Simulation summary

monoclinic ScIn3N4 (Cm), (001) biaxial strain, ε = +0.8% / PBEsol / theoretical minimum direct band gap 0.724 eV
rhombohedral Al2AsSb (R3m) / LAK / theoretical minimum direct band gap 1.054 eV
quartz (silica) (P3_221) / PBEsol / theoretical minimum direct band gap 5.991 eV; vs experiment: SiO2 (P42/mnm): optical gap 8.75 eV (single crystal, 290 K, optical absorption threshold)
Y2Al5N7 (R-3m), on the lattice of Y2Sc5N7 / PBEsol / theoretical minimum direct band gap 1.653 eV
ilmenite-type lithium niobate / revPBE / theoretical minimum direct band gap 4.017 eV; vs experiment: LiNbO3 (R3c): smallest direct gap 4.12 eV (optical absorption)
MgZnGa4O8 (F-43m) / HSE06@PBE / theoretical minimum direct band gap 4.718 eV; vs experiment: Zn0.5Mg0.5Ga2O4 (alloy, spinel, Fd-3m): optical gap 4.75 eV (single crystal, 298 K, direct, from α² extrapolation, optical absorption)
In3GaP4 (Cm), +1% uniaxial strain along [001] / HSE06@PBE / theoretical minimum direct band gap 1.255 eV; vs experiment: In0.75Ga0.25P (P63mc): band gap 1.6 eV (nanostructure, 10 K, photoluminescence assigned to band-to-band emission)
GaAlO3 (R3m), +0.8% biaxial strain in the (11-20) plane / HSE06@PBE / theoretical minimum direct band gap 4.628 eV; vs experiment: GaAlO3 (alloy, R-3c): band gap 6.45 eV (film, XPS energy-loss onset)
monoclinic MgCdZn2Te4 (Cm), (001) biaxial strain, ε = +1.5% / GLLB-SC / theoretical minimum direct band gap 2.002 eV
In3Al3Sb3PAs2 (Cm), at 2 GPa / PBE0 / theoretical minimum direct band gap 1.482 eV
rhombohedral Mg2TiSiO6 (R3) / PBEsol0 / theoretical minimum direct band gap 6.029 eV
hexagonal cesium magnesium chloride, (0001) biaxial strain, ε = -4.5% / revTPSS / theoretical minimum direct band gap 5.778 eV; vs experiment: unstrained CsMgCl3 (P63/mmc): band gap 8.5 eV
cubic Mg2OsH6 (Fm-3m), (111) biaxial strain, ε = +3% / GW (G0W0@PBE) / theoretical minimum direct band gap 4.549 eV
monoclinic Pb3Sn2S5 (C2/m), shear strain of +2.25% between the [100] and [010] directions / HSE06 / theoretical minimum direct band gap 0.371 eV
trigonal Mo4S3Se2Te3 (P3m1) / PBE+D3(BJ) (remark: doubtful: the gap is so narrow that the bands may be crossed or inverted) / theoretical minimum direct band gap 0.420 eV
monoclinic Ge2BiSb3Te8 (Pm), (001) biaxial strain, ε = -2.4% / PBEsol (remark: doubtful: the gap is so narrow that the bands may be crossed or inverted) / theoretical minimum direct band gap 0.100 eV
hexagonal NaZnCO3F (P-6m2), 2 GPa / mBJ / theoretical minimum direct band gap 6.124 eV
pyrochlore scandium disilicate (Fd-3m), 6 GPa / rSCAN / theoretical minimum direct band gap 4.439 eV
orthorhombic Zr2SnSiO8 (Pmmm) / HSE06 / theoretical minimum direct band gap 3.340 eV
trigonal La3YO6 (P3m1), (0001) in-plane biaxial strain of +1%, no out-of-plane cell relaxation / PBE / theoretical minimum direct band gap 3.959 eV
rhombohedral InGaPAs (R3m), +1.5% uniaxial deformation along [0001] / HSEsol / theoretical minimum direct band gap 0.529 eV
monoclinic HfZrS4 (P2/m), (100) biaxial strain, ε = +1% / GW (G0W0@PBE) / theoretical minimum direct band gap 1.767 eV
diamond cubic Si (Fd-3m) / HSE06@PBE / theoretical minimum direct band gap 3.301 eV; vs experiment: smallest direct gap 3.4 eV (diamond, approximate)
cubic aluminum phosphide, (110) biaxial strain, ε = -1% / HSE06 / theoretical minimum direct band gap 4.262 eV; vs experiment: unstrained AlP (zincblende, F-43m): smallest direct gap 3.63 eV (4 K, optical)